Computed values

r2SCAN predicts that Ba2Ca2Ni13 [R-3m] has a volume of 19.6 A^3/atom.
HSEsol predicts that Th3CaCN3 [Pm-3m] has a mass per unit volume of 9.64 g cm⁻³ and a ΔE vs. competing phases of 50 meV atom⁻¹.
r2SCAN gives Y2Ta2WGe4 [P21/c] a mass per unit volume of 10.27 g cm⁻³, a ΔE vs. competing phases of 17 meV atom⁻¹, a crystal binding energy relative to isolated atoms of 5.90 eV per atom and a N(EF) of 0.15 per eV per atom.
r2SCAN+rVV10 predicts that the (001) surface of CsPt2Te3 [Pmmn] has an E_surf of 0.31 J m⁻².
r2SCANh gives perovskite YGaO3 [Pnma] a calculated E_gap of 5.80 eV.
r2SCAN+U predicts that Mo6Mg3EuO16 [Pm] has a mass per unit volume of 5.74 g cm⁻³ and a ΔE vs. competing phases of 124 meV atom⁻¹.
HSE06 gives PbSiO3 [C2/c] a calculated E_gap of 4.34 eV.
r2SCAN predicts that ZrAs2 [I4/mcm] has a volume of 19.8 A^3/atom. In experiments on ZrAs2 (Pnma), the volume is 18.87 Å³/atom (diffraction).
r2SCAN predicts that PtCu6Ga [Fm-3m] has a total magnetic moment per atom of 0.00 μ_B/atom.
r2SCAN+U gives PbV2O7 [C2] a mass per unit volume of 4.57 g cm⁻³ and a ΔE vs. competing phases of 52 meV atom⁻¹.
PBEsol predicts that InNb2C [R-3m] has a bulk modulus B0 of 164 GPa.
HSE06 predicts that LiAlSi2N4 [I-4] has a calculated E_gap of 4.61 eV.
PBEsol predicts that the (331) surface of LiPt2Be [Fm-3m] has a WF of 4.12 eV.
HSE06 gives Mg8Th6Na2RbP8N6H [R3m] a calculated E_gap of 0.28 eV.
r2SCAN+U predicts that AlBe3CuO5 [R-3m] has an enthalpy of formation of -2.78 eV per atom.
r2SCAN+rVV10 gives BiSI [P-3m1] a mass per unit volume of 6.23 g cm⁻³, a ΔE vs. competing phases of 43 meV atom⁻¹ and a crystal binding energy relative to isolated atoms of 2.79 eV per atom. Experimentally, BiSI (paraelectric phase I, Pnma) has a density of 6.75 g/cm³ (X-ray density).
r2SCAN predicts that Pb15TcO16 [I4mm] has a bulk modulus B0 of 24 GPa.
r2SCAN+rVV10 gives the Ga4PtRbGe2 (001) surface [P4/mmm] a WF of 2.20 eV.
r2SCAN predicts that Zn7B36N36 [Cm] has a volume of 12.2 A^3/atom.
band alignment (HSE06, as a correction to r2SCAN+rVV10) predicts that the NbTaS6 (001) surface [P-1] (against: TiO2) has a CBO with respect to rutile TiO2 (HSE06, lowest-energy surface) of 0.69 eV, a HSE06 valence band offset Ev(rutile TiO2) − Ev(material) of -3.06 eV and a lower of the electron and hole barriers from rutile TiO2 at the HSE06 level of -3.06 eV.
r2SCAN gives a neutral vacant oxygen site in ZnCu6O8 [Fm-3m] (O-rich) a formation energy E_f of 2.01 eV.
HSE06 gives GdAg8Ga7O8S8 [P1] a calculated minimum direct energy gap of 1.61 eV.
HSE06 gives TiGa2O5 [P2_1/c] (elements: metals) a lowest E_f (antisite pair) of 0.02 eV.
r2SCAN gives Bi7La8IO32 [P1] (no spin) an enthalpy of formation of -2.10 eV per atom.